| Compound | Space group | Case | Method | Remark | Calculated band gap [eV] | lab value |
|---|---|---|---|---|---|---|
| Ti3Cu | Immm | - | HSE | doubtful: it relaxed to a cell whose proportions differ from the given one's by over 8% | 0.0 | - |
| La2 O6 Pd1 Zn1 | R3̄ | - | GW (G0W0@HSE06) | - | 3.6 | - |
| SrPt2In2 | I4/mmm | - | HSEsol | - | 0.0 | - |
| hexagonal diamond elemental silicon | - | +1.5% (0001) biaxial strain | CAM-B3LYP | - | 3.7 | unstrained Si (4-layer polytype, P63/mmc): band gap = 1.2 eV (optical transmission) |